Simulation summary

Crystal	Space group	Case	Theory	Remark	Result	lab value
FeSSeZn	Cm, No. 8	+2.4% equibiaxial strain in (001)	CHGNet 0.3.0 (machine-learned potential)	doubtful	energy relative to the unstrained cell 3.799 meV/atom; mean in-plane stress, positive in tension 1.348 GPa	-
silica (SiO<sub>2</sub>)	I-4, No. 82	-	PBEsol+D3(BJ)	-	formation energy -2.9 eV per atom	SiO2 (alpha quartz, P3121): formation enthalpy = -910.94 kJ/mol
Co<sub>4</sub>Mn<sub>4</sub>PbSi<sub>3</sub>	Pm, No. 6	-	DFT-PBE	-	volume 13 Å³ per atom	-
SSe<sub>3</sub>SnW	P3m1, No. 156	-	DFT-PBEsol	-	density of states within about 0.2 eV of the Fermi level 0.361 states/eV per atom	-
Ba<sub>3</sub>O<sub>9</sub>SnTi<sub>2</sub>	P4/mmm, No. 123	-	DFT (LDA)	doubtful: it includes the strain energy of another functional's geometry	formation energy -3.2 eV per atom	-
Mo<sub>3</sub>S<sub>3</sub>Te<sub>5</sub>W	Pm, No. 6	-	PBE0@PBE	-	computed smallest direct gap 2.107 eV	-
Ge<sub>2</sub>O<sub>8</sub>SiZr	C2, No. 5	-	HSE06@PBE	-	computed band gap 6.3 eV	-
MgZn6O7	Imm2	-	mBJ	-	electron effective mass 0.35 electron masses	-
rhombohedral Al4C3	R-3m	-1.5% biaxial strain in the (0001) plane	PET-OMat-S+D3(BJ) (machine-learned potential)	-	energy relative to the unstrained cell 7.318 meV/atom; mean in-plane stress, positive in tension -7.097 GPa	-
V5B2Si	I4/mcm	-1% uniaxial strain along [001]	DFT-r2SCAN	-	lattice constant a 5.769 Å; lattice constant c 10.60 Å; density 5.731 g/cm³; mean distance to the nearest neighbour 2.176 Å; shortest distance from V to its first shell of neighbours 2.220 Å; longest distance from V to its first shell of neighbours 2.650 Å	unstrained V5B2Si (I4/mcm): a = 5.81, c = 10.79 Å (diffraction)
InScF6	P-3m1	-	SevenNet-l3i5+D3(BJ) (machine-learned potential)	-	formation energy -3.2 eV per atom	-
rock-salt VO	Fm-3m	+3% biaxial strain in the (110) plane	DFT-r2SCAN	-	magnetic moment 0.0 μB per atom	-